DFT results

MgLu2SiSe6 (R-3)
functional: r2SCAN meta-GGA
density ρ: 6.051 g cm⁻³
mean nearest-neighbour distance: 2.583 Å
lattice parameter a: 6.840 Å
length of lattice vector c: 17.80 Å
mean bond length between the Lu site and its 6 nearest neighbours: 2.806 Å

Mg₂YSbO₆ (R3, No. 146)
functional: HSE06 hybrid DFT
density ρ: 5.069 g cm⁻³
mean nearest-neighbour distance: 2.023 Å
lattice parameter a: 5.304 Å
length of lattice vector c: 14.33 Å
mean bond length between the Sb site and its 6 nearest neighbours: 1.997 Å

Al₃Y₃AgCuHg (P6̄, No. 174)
functional: r2SCAN meta-GGA
density ρ: 6.366 g cm⁻³
mean nearest-neighbour distance: 2.783 Å
lattice parameter a: 7.261 Å
length of lattice vector c: 4.111 Å
mean bond length between the Hg site and its 9 nearest neighbours: 2.998 Å

α-Al
functional: r2SCAN meta-GGA
density ρ: 2.823 g cm⁻³
mean nearest-neighbour distance: 2.821 Å
lattice parameter a: 3.989 Å
mean bond length between the Al site and its 12 nearest neighbours: 2.821 Å
experiment: density = 2.698 g/cm³ (fcc, 298 K), a = 4.05 Å

WReS₄ (P3̄m1, No. 164)
functional: r2SCAN+D3(BJ)
density ρ: 7.730 g cm⁻³
mean nearest-neighbour distance: 2.396 Å
lattice parameter a: 3.187 Å
length of lattice vector c: 24.33 Å
mean bond length between the W site and its 6 nearest neighbours: 2.410 Å

V₂Sn₃S₁₀ (C2/m, No. 12)
functional: r2SCAN+D3(BJ)
density ρ: 4.065 g cm⁻³
mean nearest-neighbour distance: 2.418 Å
lattice parameter a: 13.20 Å
length of lattice vector b: 3.491 Å
length of lattice vector c: 13.82 Å
conventional-cell β: 93.58 deg

NbRu₅C₄ (P4/mmm, No. 123)
functional: r2SCAN meta-GGA
density ρ: 9.797 g cm⁻³
mean nearest-neighbour distance: 2.207 Å
lattice parameter a: 2.701 Å
length of lattice vector c: 15.02 Å
mean bond length between the C site and its 8 nearest neighbours: 2.345 Å

Mg4La4CdAg3In4 (P-43m)
functional: r2SCAN meta-GGA
density ρ: 6.371 g cm⁻³
mean nearest-neighbour distance: 3.184 Å
lattice parameter a: 7.390 Å
mean bond length between the Ag site and its 8 nearest neighbours: 3.192 Å

AgZn₂GaS₄ (Ama2, No. 40)
functional: HSE06 hybrid DFT
density ρ: 4.338 g cm⁻³
mean nearest-neighbour distance: 2.321 Å
lattice parameter a: 7.688 Å
length of lattice vector b: 7.751 Å
length of lattice vector c: 11.22 Å

Pb₃Cd₂S₅ (I4/mmm, No. 139)
functional: HSE06 hybrid DFT
density ρ: 6.885 g cm⁻³
mean nearest-neighbour distance: 2.710 Å
lattice parameter a: 4.140 Å
length of lattice vector c: 28.33 Å
mean bond length between the Cd site and its 6 nearest neighbours: 2.825 Å

MnRh2Al (P4/mmm)
functional: DFT (PBEsol)
density ρ: 9.033 g cm⁻³
mean nearest-neighbour distance: 2.580 Å
lattice parameter a: 4.200 Å
length of lattice vector c: 2.998 Å
mean bond length between the Rh site and its 12 nearest neighbours: 2.710 Å

NaBa₂O₆Cl (Fm3̄m, No. 225)
functional: DFT (PBEsol)
density ρ: 5.569 g cm⁻³
mean nearest-neighbour distance: 1.985 Å
lattice parameter a: 7.999 Å
mean bond length between the Cl site and its 6 nearest neighbours: 1.694 Å

SnBi₂ZrO₆ (R3, No. 146)
functional: HSE06 hybrid DFT
density ρ: 7.827 g cm⁻³
mean nearest-neighbour distance: 2.178 Å
lattice parameter a: 6.038 Å
length of lattice vector c: 14.59 Å
mean bond length between the Sn site and its 6 nearest neighbours: 2.455 Å

Sn₃AsO₄F₃ (R3, No. 146)
functional: DFT (PBEsol)
density ρ: 4.683 g cm⁻³
mean nearest-neighbour distance: 1.926 Å
lattice parameter a: 12.01 Å
length of lattice vector c: 4.701 Å
mean bond length between the Sn site and its 3 nearest neighbours: 2.172 Å

UNiSb₂ (P4/nmm, No. 129)
functional: DFT (PBEsol)
remark: not the ground state
density ρ: 10.90 g cm⁻³
mean nearest-neighbour distance: 2.793 Å
lattice parameter a: 4.298 Å
length of lattice vector c: 8.911 Å
mean bond length between the Ni site and its 4 nearest neighbours: 2.585 Å
experiment: a = 4.322, c = 9.081 Å

Y₂Ni₄InSi₃ (P4̄m2, No. 115)
functional: r2SCAN meta-GGA
density ρ: 6.450 g cm⁻³
mean nearest-neighbour distance: 2.471 Å
lattice parameter a: 4.011 Å
length of lattice vector c: 9.787 Å
mean bond length between the Y site and its 17 nearest neighbours: 3.131 Å

HfSnSe4 (Imm2)
functional: r2SCAN+rVV10
density ρ: 6.475 g cm⁻³
mean nearest-neighbour distance: 2.586 Å
lattice parameter a: 3.769 Å
length of lattice vector b: 5.588 Å
length of lattice vector c: 14.93 Å
mean bond length between the Hf site and its 8 nearest neighbours: 2.778 Å

LiCu₈ (I4/mmm, No. 139)
functional: r2SCAN meta-GGA
density ρ: 8.286 g cm⁻³
mean nearest-neighbour distance: 2.520 Å
lattice parameter a: 7.579 Å
length of lattice vector c: 3.595 Å
mean bond length between the Li site and its 12 nearest neighbours: 2.538 Å

full-Heusler ZrCo₂Ga, +2% isotropic strain within the (001) plane
functional: DFT (PBEsol)
density ρ: 8.514 g cm⁻³
mean nearest-neighbour distance: 2.605 Å
shortest bond length from Co to its first coordination sphere: 2.605 Å
longest Co bond length in the first coordination shell: 2.605 Å
strain perpendicular to the (001) plane: -2.089 %

CrMg₃ (I4/mmm, No. 139)
functional: r2SCAN meta-GGA
density ρ: 2.510 g cm⁻³
mean nearest-neighbour distance: 3.042 Å
lattice parameter a: 4.431 Å
length of lattice vector c: 16.84 Å
mean bond length between the Mg site and its 12 nearest neighbours: 3.081 Å

Tl₆WO₁₂ (R3̄, No. 148)
functional: HSE06 hybrid DFT
density ρ: 10.37 g cm⁻³
mean nearest-neighbour distance: 2.042 Å
lattice parameter a: 9.735 Å
length of lattice vector c: 9.378 Å
mean bond length between the Tl site and its 7 nearest neighbours: 2.359 Å

NiV₂MoO₆ (R3, No. 146)
functional: DFT (PBEsol)
remark: not the ground state
density ρ: 6.086 g cm⁻³
mean nearest-neighbour distance: 1.938 Å
lattice parameter a: 4.814 Å
length of lattice vector c: 14.38 Å
mean bond length between the Ni site and its 6 nearest neighbours: 2.020 Å

Zr₆SiP₂ (P6̄2m, No. 189)
functional: r2SCAN meta-GGA
density ρ: 6.170 g cm⁻³
mean nearest-neighbour distance: 2.750 Å
lattice parameter a: 7.183 Å
length of lattice vector c: 3.839 Å
mean bond length between the P site and its 9 nearest neighbours: 2.838 Å

LiRhSe2 (R-3m)
functional: r2SCAN meta-GGA
density ρ: 6.068 g cm⁻³
mean nearest-neighbour distance: 2.579 Å
lattice parameter a: 3.727 Å
length of lattice vector c: 18.27 Å
mean bond length between the Li site and its 6 nearest neighbours: 2.769 Å

Ag₄MnNiGe₂S₈ (Amm2, No. 38)
functional: DFT (PBEsol)
density ρ: 4.818 g cm⁻³
mean nearest-neighbour distance: 2.296 Å
lattice parameter a: 7.581 Å
length of lattice vector b: 7.564 Å
length of lattice vector c: 11.38 Å
mean bond length between the Ag site and its 4 nearest neighbours: 2.478 Å

SrWNiAs₂ (I4̄m2, No. 119)
functional: DFT (PBEsol)
density ρ: 8.132 g cm⁻³
mean nearest-neighbour distance: 2.608 Å
lattice parameter a: 3.955 Å
length of lattice vector c: 12.53 Å
mean bond length between the W site and its 4 nearest neighbours: 2.441 Å

Ni₆PtPd (Cm, No. 8)
functional: DFT (PBEsol)
density ρ: 11.69 g cm⁻³
mean nearest-neighbour distance: 2.535 Å
lattice parameter a: 10.17 Å
length of lattice vector b: 7.189 Å
length of lattice vector c: 8.035 Å
conventional-cell β: 108.5 deg

Lu₄Te₃S₄ (C2/m, No. 12)
functional: HSE06 hybrid DFT
density ρ: 6.921 g cm⁻³
mean nearest-neighbour distance: 2.708 Å
lattice parameter a: 6.621 Å
length of lattice vector b: 13.65 Å
length of lattice vector c: 6.614 Å
conventional-cell β: 103.6 deg

CsTlIn₂Cl₄ (P2/m, No. 10)
functional: DFT (PBEsol)
density ρ: 4.388 g cm⁻³
mean nearest-neighbour distance: 3.176 Å
lattice parameter a: 7.880 Å
length of lattice vector b: 4.575 Å
length of lattice vector c: 7.897 Å
conventional-cell β: 109.6 deg

Cu₂TeSe₆ (P3̄1m, No. 162)
functional: DFT (PBEsol)
density ρ: 6.701 g cm⁻³
mean nearest-neighbour distance: 2.554 Å
lattice parameter a: 6.604 Å
length of lattice vector c: 4.779 Å
mean bond length between the Cu site and its 6 nearest neighbours: 2.523 Å

Y₃Cu₂In₃ (P6̄2m, No. 189)
functional: DFT (PBEsol)
density ρ: 6.941 g cm⁻³
mean nearest-neighbour distance: 2.902 Å

MnFe₄Pt₂Ni (P2/m, No. 10), ordered variant in P2/m
functional: r2SCAN meta-GGA
density ρ: 11.47 g cm⁻³
mean nearest-neighbour distance: 2.582 Å
lattice parameter a: 5.330 Å
length of lattice vector b: 7.442 Å
length of lattice vector c: 8.305 Å
conventional-cell β: 106.5 deg